| Compound | Symmetry | System | Functional | Remark | Result | experimental value |
|---|---|---|---|---|---|---|
| GeSc₂SeTe₃ | - | 2D sheet | rSCAN | doubtful | ionization potential 5.34 eV | - |
| LaBi₂FeO₆ | R3 | - | PET-OMat-S (machine-learned potential) | - | elastic stiffness c11 136.9 GPa; elastic stiffness c12 114.4 GPa; elastic stiffness c13 50.25 GPa; elastic stiffness c33 99.03 GPa; elastic stiffness c44 23.97 GPa | - |
| In₂GaAsN₄ | I4̄ | - | SevenNet-l3i5 (machine-learned potential) | - | lowest q = 0 optical phonon frequency ν_opt (minus sign if imaginary) 56.66 cm-1 | - |
| ScLuO₃ | P3m1 | - | SevenNet-0 (machine-learned potential) | - | V/N 12.0 Å^3/atom | - |
| HfN | P63/mmc | at 10 GPa | DFT (PBEsol) | - | V/N 11.0 Å^3/atom | HfN (Fm-3m) at ambient pressure: volume = 11.53 Å³/atom (diffraction) |
| Ba₂NdSbO₆ | R3̄ | -3.6% uniaxial strain along [0001], other dimensions held | CHGNet 0.3.0 (machine-learned potential) | - | total energy per atom referenced to zero strain 11.88 meV per atom; axial stress under uniaxial loading (tensile positive) -6.442 GPa | - |
| CSi₃O₈ | C2/m | - | SevenNet-l3i5 (machine-learned potential) | doubtful: it relaxed to a cell whose proportions differ from the given one's by over 8% | enthalpy of formation -1.76 eV/atom | - |
| InAlSeTe | P3m1 | - | DFT-LDA | - | calculated minimum direct band gap 0.252 eV | - |
| SiO2 | Pna21 | -1.5% biaxial strain in the (001) plane | HSE06@PBE | - | calculated band gap 7.50 eV | unstrained SiO2 (quartz, P3121): band gap = 9.0 eV (approximate) |
| HgIn | R-3m | -2.4% biaxial strain in the (0001) plane | DFT (PBEsol) | - | N(E) within ~0.2 eV of E_F 0.390 states/eV per atom; mean carrier speed at the Fermi energy 13.17 10⁵ m/s; total energy per atom referenced to zero strain 5.852 meV per atom; average of the two in-plane principal stresses (tension taken as positive) -1.644 GPa | - |
| MoZrCN | P4/mmm | - | DFT (r2SCAN) | - | V/N 11.3 Å^3/atom | - |
| Bi2ScAlO6 | P4/mmm | - | LAK | - | calculated minimum direct band gap 1.606 eV | - |